DFT results

Measurements on unstrained TiRu (B2, Pm-3m) find a band gap of 0 eV (a metal, no gap). TiRu (space group Pm-3m) (on the lattice of VRu) was studied in GGA-PBEsol, where its calculated bandgap energy equals 0.00 eV.
Experimentally, unstrained AlN (hexagonal, P63mc) has a band gap of 6.0 eV. Within HSE06@PBE, AlN (+2% equibiaxial strain in (0001), other strain components zero) is found to have a calculated bandgap energy of 5.04 eV.
Experimentally, unstrained O2Si (amorphous, fused silica) has a band gap of 9.0 eV (298 K). Within GGA-PBEsol, β-cristobalite O2Si (space group I-42d, #122) (+1.5% isotropic strain within the (001) plane) is found to have a calculated bandgap energy of 5.77 eV.
As measured, IrNb (phase not stated) has a band gap of 0 eV (a metal, no gap). IrNb (space group Pmma, #51) was studied in PW91, where its calculated bandgap energy equals 0.00 eV.
Within HSE06, H4Na2Pt (space group I4/mmm, #139) (-1% isotropic strain within the (001) plane) is found to have a calculated bandgap energy of 3.17 eV.
Cl3Ga (space group R-3c, #167) was studied in HSE06@PBE, where its calculated bandgap energy equals 2.93 eV.
Measurements on B2Nb (AlB2 type, P6/mmm) at ambient pressure find a band gap of 0 eV (a metal, no gap). Within LDA, AlB2-type B2Nb (space group P6/mmm, #191) (at 2 GPa) is found to have a calculated bandgap energy of 0.00 eV.
Measurements on unstrained Li3Sb (β, Fm-3m) find a band gap of 1.25 eV. Within GW (G₀W₀@PBE), cubic Li3Sb (under uniaxial strain of +1% in the [111] direction) is found to have a calculated bandgap energy of 1.32 eV.
In experiments on LiZnP (half-Heusler, F-43m) at ambient pressure, the band gap is 2.04 eV. Within HSE06, LiZnP (space group F-43m) (at 12 GPa) is found to have a calculated bandgap energy of 1.70 eV.
Experiment gives unstrained KO3Ta (Pm-3m) a band gap of 3.5 eV (powder, diffuse reflectance). Within WC, perovskite KO3Ta (-2.4% isotropic strain within the (001) plane) is found to have a calculated bandgap energy of 2.13 eV.
In experiments on AsB (F-43m), the band gap is 1.82 eV (zincblende). Within HSE06@PBE, cubic AsB (space group F-43m, #216) is found to have a calculated bandgap energy of 1.83 eV.
Measurements on unstrained SrS (Fm-3m) find a band gap of 4.1 eV (298 K). rock-salt SrS (space group Fm-3m) (+4.5% shear strain between [001] and [110]) was studied in r²SCANh, where its calculated bandgap energy equals 3.33 eV.
Experimentally, SZn (zinc blende, F-43m) at ambient pressure has a band gap of 3.7 eV. zinc-blende SZn (at 3 GPa) was studied in GGA-PBEsol, where its calculated bandgap energy equals 2.24 eV.
ordered Ga0.5Al0.5N (space group R-3m, #166) was studied in GLLB-SC, where its calculated bandgap energy equals 4.29 eV.
Measurements on unstrained C (diamond, Fd-3m) find a band gap of 5.5 eV (300 K). C (space group Fd-3m) (+0.8% uniaxial strain along [001]) was studied in PBE+D2, where its calculated bandgap energy equals 4.03 eV.
WHfN2 (space group P-6m2) was studied in GGA-PBE, where its calculated bandgap energy equals 0.00 eV.
Experimentally, BP (zinc blende, F-43m) at ambient pressure has a band gap of 2.02 eV (single crystal, 298 K, indirect, photo-emf at Au contact). Within GGA-PBE, cubic BP (at 5 GPa) is found to have a calculated bandgap energy of 1.21 eV.
Within WC, Ca2N (space group R-3m, #166) (at 1 GPa) is found to have a calculated bandgap energy of 0.00 eV.
zinc-blende MgS was studied in HSE06@PBE, where its calculated bandgap energy equals 4.50 eV.
Within HSEsol, BeS2Zn (space group P-4m2, #115) is found to have a calculated bandgap energy of 3.97 eV.
Na3As-type Li3P (+0.5% isotropic strain within the (11-20) plane) was studied in HSE06, where its calculated bandgap energy equals 1.30 eV.
Measurements on unstrained ZrO2 (tetragonal, P42/nmc) find a band gap of 5.8 eV. Within GW (G₀W₀@PBE), ZrO2 (space group P42/nmc) (+2% biaxial strain in the (001) plane) is found to have a calculated bandgap energy of 5.08 eV.
Measurements on Al2GaN3 (alloy, P63mc) find a band gap of 4.87 eV (film, optical transmittance and reflectance). Al2GaN3 (space group P-3m1) was studied in HSE06, where its calculated bandgap energy equals 4.31 eV.
Within HSE06@PBE, MgMoN2 (space group P63/mmc, #194) (-2% isotropic strain within the (0001) plane) is found to have a calculated bandgap energy of 1.62 eV.
Measurements on CdSe (F-43m) find a band gap of 1.7 eV (sphalerite, 300 K, direct). Within HSE06@PBE, zinc-blende CdSe (space group F-43m, #216) is found to have a calculated bandgap energy of 1.37 eV.
Experiment gives InTe (I4/mcm) at ambient pressure a band gap of 0.22 eV (polycrystal, optical absorption). Within LDA, InTe (space group Fm-3m) (at 3 GPa) is found to have a calculated bandgap energy of 0.00 eV.
Within HSE06@PBE, MoSi2-type Al2Os (+0.5% isotropic strain within the (110) plane) is found to have a calculated bandgap energy of 0.94 eV.
When unstrained BaO3Ti (tetragonal, P4mm) is measured, the band gap is 3.3 eV. Within GW (G₀W₀@LDA), rhombohedral BaO3Ti (+1% isotropic strain within the (0001) plane) is found to have a calculated bandgap energy of 4.06 eV.
When GaP (zincblende, F-43m) at ambient pressure is measured, the band gap is 2.25 eV (300 K). Within HSE06@PBE, GaP (at 1 GPa) is found to have a calculated bandgap energy of 2.25 eV.
Within HSE06@PBE, antifluorite K2Se (space group Fm-3m) (on the lattice of K2S) is found to have a calculated bandgap energy of 3.29 eV.
RbN3 (space group P4/mmm) (at 12 GPa) was studied in PBE0, where its calculated bandgap energy equals 5.73 eV.
Within LDA, CaF6Si (space group Fm-3m, #225) is found to have a calculated bandgap energy of 7.48 eV.